DFT results

DD-RSH-CAM gives lithium niobate-type magnesium titanate a calculated difference between the lowest direct and fundamental band gaps (E$_{dir}$ − E$_{g}$) in DD-RSH-CAM of 0.21 eV. RPBE against the same mixture relaxed again predicts that CaNiIn$_{4}$ (Cmcm) (compare: mixture) has an energy above the competing-phase mixture (RPBE) of -7 meV/atom. harmonic phonons in HSE06 (as a correction to r²SCAN's) gives Ba3Ti2O7 (Fmm2) a HSE06 mean phonon frequency ⟨ω⟩ of 299 1/cm, a ZPE (HSE06) of 55.6 meV/atom, a HSE06 frequency of the lowest cell-doubling zone-boundary mode (imaginary modes shown as negative) of 37 1/cm, a maximum phonon frequency (HSE06) of 778 1/cm, a per-axis RMS thermal displacement of Ti atoms at 0 K from HSE06 of 0.0388 angstrom and an average force constant of titanium (HSE06) of 333 N/m. r2SCAN predicts that BaTaS3 (P63/mmc) has a rigidity modulus of 13 GPa and a Young modulus of 36 GPa. r²SCAN+rVV10 predicts that In$_{4}$BiAs$_{3}$ (P-43m) has a bulk modulus B of 53 GPa. r²SCAN, intrinsic part, bands filled at 300 K gives Hf5N2 (C2/c) a σ$_{SH}$ (r2SCAN, spin ∥ spin current) of 92 ħ/e S/cm and a σ$_{SH}$ (r2SCAN) of -196 ħ/e S/cm. r2SCAN gives cubic perovskite strontium ferrate(IV) (Pm-3m) a heat of formation of -2.28 eV atom⁻¹. PBEsol predicts that Ca$_{2}$InN (Cmcm) has an Allen–Dynes logarithmic average frequency of 7.0 meV, a London magnetic penetration depth of the defect-free crystal of 88 nm, a clean-limit coherence length of 234 nm, a relative spread of the superconducting gap Δ$_{k}$ across the Fermi surface of 111 % and a twice the first moment of the Eliashberg function α²F(ω) of 124 meV². r2SCAN predicts that Cu$_{2}$HgSiSe$_{3}$S (Cm) has a high-frequency dielectric constant ε$_{∞}$ (r2SCAN) of 10.32. r2SCAN gives titanium dioxide(B) (C2/m) a heat of formation of -3.33 eV atom⁻¹. In experiments on TiO2 (P42/mnm), the formation enthalpy is -943.9 kJ/mol (298 K, CODATA review of thermochemical data). r2SCAN gives InAl$_{2}$N$_{3}$ (Cmc2$_{1}$) an aa component of the lattice thermal conductivity tensor at 300 K (BTE with r2SCAN force constants) of 61.09 W m-1 K-1, a component of the lattice thermal conductivity tensor along b at 300 K (DFT-r2SCAN, BTE) of 65.11 W m-1 K-1, a c-axis phonon thermal conductivity κ$_{ph}$ at T = 300 K (Boltzmann transport equation, r²SCAN meta-GGA) of 64.85 W m-1 K-1, a κ-weighted median phonon MFP (r2SCAN, BTE, 300 K) of 784.2 nm, a Tr(κ$_{L}$)/3 of the isotopically pure material at 300 K (BTE, r2SCAN functional) of 63.88 W m-1 K-1 and a 4ph scattering rate Γ$_{4ph}$ normalised by the total rate for heat-carrying modes at 300 K (BTE with r2SCAN force constants) of 2.8 %. r2SCAN predicts that Ca$_{2}$FeSbO$_{6}$ (P2$_{1}$/m) (remark: without scattering by spins) has an aa component of the lattice thermal conductivity tensor at 300 K (BTE with r2SCAN force constants) of 4.43 W m-1 K-1, a component of the lattice thermal conductivity tensor along b at 300 K (DFT-r2SCAN, BTE) of 5.71 W m-1 K-1, a c-axis phonon thermal conductivity κ$_{ph}$ at T = 300 K (Boltzmann transport equation, r²SCAN meta-GGA) of 4.25 W m-1 K-1, a Tr(κ$_{L}$)/3 of the isotopically pure material at 300 K (BTE, r2SCAN functional) of 4.81 W m-1 K-1 and a r2SCAN-BTE phonon thermal conductivity at 300 K, maximised over all directions of 5.71 W m-1 K-1. r2SCAN gives Ti$_{2}$Mo$_{4}$Si$_{5}$ (Ibam) a D$_{calc}$ of 6.48 g/cm³, an energy above the convex hull of competing phases of 4 meV/atom, an atomisation energy per atom of 5.59 eV atom⁻¹ and a Fermi-level density of states of 0.56 per eV per atom. HSE06 predicts that LaCuW$_{2}$O$_{8}$ (P-1) has a heat of formation of -2.31 eV atom⁻¹. r²SCAN+U predicts that Mg4VO5 (R-3m) (temperature: 300) has a relative weight of four-phonon (4ph) interactions in the overall scattering of heat-conducting phonons at 300 K from r2SCAN+U of 10.77 % and a Λ$_{50}$ (r2SCAN+U phonon BTE, 300 K) of 22.9 nm. r²SCAN, of the electrons alone, at long wavelengths predicts that SrCa3O4 (Pm-3m) has a Δn of 0.000 and a RI of 1.878. r²SCAN+rVV10 predicts that HfTeSe4 (P2/m) has a rigidity modulus of 21 GPa and a Young modulus of 51 GPa. r²SCAN+U gives double perovskite La$_{2}$MnTiO$_{6}$ (remark: without scattering by spins) a κ$_{ph}$,a (300 K, r2SCAN+U BTE) of 3.73 W m-1 K-1, a r2SCAN+U phonon thermal conductivity in the b direction at 300 K from the Boltzmann transport equation of 2.82 W m-1 K-1, a κ$_{L}$ along c at 300 K (r2SCAN+U, phonon BTE) of 3.86 W m-1 K-1, a largest principal value of the r2SCAN+U BTE lattice thermal conductivity tensor at 300 K of 3.87 W m-1 K-1 and an orientation-averaged κ$_{ph}$ at 300 K with all elements monoisotopic (Boltzmann transport, r2SCAN with a Hubbard U correction) of 3.43 W m-1 K-1. linear response in PBEsol gives zirconium monoarsenide (Fm-3m) an electron-phonon interaction constant λ of 0.77. Boltzmann equation in r²SCAN+rVV10 predicts that HgGa$_{4}$As$_{4}$S (I-4) (temperature: 300, grain: 20) has an average κ$_{L}$ at 300 K (BTE, r2SCAN) of 4.04 W m-1 K-1, a smallest eigenvalue of the κ$_{L}$ tensor at 300 K (r2SCAN-BTE) of 3.91 W m-1 K-1, a κ$_{L}$,max/κ$_{L}$,min at 300 K (r2SCAN, BTE) of 1.09, a r2SCAN Boltzmann-equation mean phonon linewidth relative to frequency at 300 K of 1.67 %, an off-diagonal share of the lattice thermal conductivity at 300 K from r2SCAN Boltzmann transport of 3.39 % and a r²SCAN+rVV10 κ$_{l}$,avg at T = 300 K and grain size d = 20 nm of 1.224 W m-1 K-1. r2SCAN predicts that MgMnTe$_{2}$ (P-4m2) has a lowest optical phonon frequency at Γ of 54 1/cm. r²SCAN, from the Fermi surface predicts that SrPtGe$_{2}$ (Cmcm) has a directionally averaged Drude plasma energy of 4.39 eV. isotropic Eliashberg theory in r²SCAN gives PaCu$_{2}$In (Fm-3m) a superconducting T$_{c}$ within the isotropic approximation to Eliashberg theory of 0.0 K. r2SCAN predicts that MgCd$_{2}$ZnSe$_{4}$ (I-4) has a D$_{calc}$ of 4.94 g/cm³, an energy above the convex hull of competing phases of 7 meV/atom and an atomisation energy per atom of 2.89 eV atom⁻¹.